[vdW-DF-cx] AgCo₃Rh [R3m]: DOS near EF (about ±0.2 eV) = 1.127 states/eV per atom, spin polarization near the Fermi level = -50.78 %, max. atomic spin moment ms = 1.773 μB
[vdW-DF2] Co₇K₄O₁₆ [P2₁]: volume per atom = 13.5 Å^3/atom
[HSE06] AuV₂ [C2/m], (100)-plane biaxial strain: +0.5%: calculated band-gap energy = 0.00 eV
[HSE06+D3] BTe3O3F15 [P63/m], +3% biaxial strain in the (0001) plane: calculated band-gap energy = 6.47 eV
[HSE06] Cu₄Y₂As₅ [I4/mmm]: volume per atom = 17.8 Å^3/atom
[HSE06] GeSi5 [P2/c], +1% biaxial strain in the (001) plane: volume per atom = 20.8 Å^3/atom
[PBEsol] CaSr₃S₄ [P4/mmm]: unit cell dimension a = 4.178 Å, lattice parameter c = 11.79 Å, density ρ = 3.479 g/cm^3, ⟨dNN⟩ = 2.904 Å
[HSE06] GaRhRuMn [R3m], under an applied pressure of 6 GPa: DOS near EF (about ±0.4 eV) = 0.310 states/eV per atom, max. atomic spin moment ms = 3.974 μB
[r²SCAN-L] C₄N₅S₃ [P-1]: calculated band-gap energy = 0.00 eV
[r²SCAN] Zn₂CaBa [R3m]: formation energy from the elements = -0.19 eV atom⁻¹
[MACE-MPA-0 (machine-learned potential)] Al₄CoGd₂Si₂ [I4/mmm]: volume per atom = 18.3 Å^3/atom
[LDA+U] CuSiO₃ [R3c]: magnetization M = 0.20 μB per atom
[LDA] Mn3Sn [Pm-3m] (remark: not the ground state): magnetization M = 1.26 μB per atom
[PBEsol] Sn₄Ag₂Co [C2/m], at the lattice parameters of PdAg₂Sn₄: bulk modulus K = 61 GPa
[r²SCAN] Cu₇Co₂ [P-31m]: speed of sound (shear waves, polycrystal) = 2.581 km s⁻¹, Debye temperature (elastic) = 384.4 K
[r²SCAN] SnAg2SbBi2 [Cm] (remark: without LO-TO splitting): top zone-centre optical mode = 117 cm⁻¹
[r²SCAN] ZnLi₂SiTe₄ [I-4]: calculated band-gap energy = 1.98 eV
[HSEsol] SnIr [R-3m] (remark: doubtful: it includes the strain energy of another functional's geometry): E − E(Cmcm) = 314.6 meV per atom
[PBEsol] PbO₂ [Pnma], under uniaxial strain of +3% in the [010] direction: strain energy Es = 4.157 meV per atom, uniaxial normal stress (compression negative) = 3.381 GPa
[PBEsol] AgTiF₆ [P-1]: volume per atom = 14.1 Å^3/atom; vs experiment: volume 14.10 Å³/atom (diffraction)
[r²SCAN] Ca₂AsN₃ [Cmc2₁]: hole effective mass mh* harmonically averaged over directions = 2.619 m_0
[PET-OMat-S+D3(BJ) (machine-learned potential)] Sb₂S₂Se [R-3m]: formation energy from the elements = -0.30 eV atom⁻¹
[TM] CoRuZrGe [P-43m]: magnetization M = 0.25 μB per atom
[rMS-RPBEl] WVS₃Se [R3m]: DOS near EF (about ±0.2 eV) = 0.127 states/eV per atom, spin polarization near the Fermi level = -61.20 %, max. atomic spin moment ms = 0.955 μB
[LDA] SnO₂, atomically thin sheet: electron affinity χ = 5.87 eV
[PBEsol] Ta6NbWC4N4 [Fmm2], +1% uniaxial strain along [010]: DOS near EF (about ±0.4 eV) = 0.440 states/eV per atom, strain energy Es = 1.637 meV per atom, uniaxial normal stress (compression negative) = 4.852 GPa
[SG4] Zn₂Ag₃CuSr₄ [Cm], (001)-plane biaxial strain: +2%: DOS near EF (about ±0.2 eV) = 0.519 states/eV per atom
[HSE06] BiMgBaF [P4/nmm]: unit cell dimension a = 4.646 Å, lattice parameter c = 9.980 Å, density ρ = 6.006 g/cm^3, ⟨dNN⟩ = 2.816 Å; vs experiment: a = 4.636, c = 9.86 Å (LaOAgS-type (1111) tetragonal, 293 K, powder XRD)
[GW (G0W0 from r²SCAN)] InScLa₂O₆ [C2/m]: calculated band-gap energy = 5.90 eV
[HSE06] RuMnCaSi₂ [I-4m2], spin spiral with a rotation angle of 120°: magnetization M = 0.00 μB per atom
[PET-OMat-S (machine-learned potential)] BiSr₂I [R-3m]: volume per atom = 42.2 Å^3/atom
[PBEsol] Hg₂GeSiP₄ [I-4]: volume per atom = 21.5 Å^3/atom